Simulation summary

Q: What does PBE+D3 give for fluorine incorporated on the oxygen sublattice (4-fold site) in yavapaiite-type BaGeP₂O₈ (1/24 substitution) (remark: doubtful: it includes the strain energy of another functional's geometry)?
A: The energy of substitution is 1.8 eV.

Q: What does MACE-MPA-0 (machine-learned potential) give for ZrGa₂ [Cmmm, #65]?
A: The volume per atom is 18 Å^3/atom.
When it is measured, the volume is 17.69 Å³/atom (diffraction).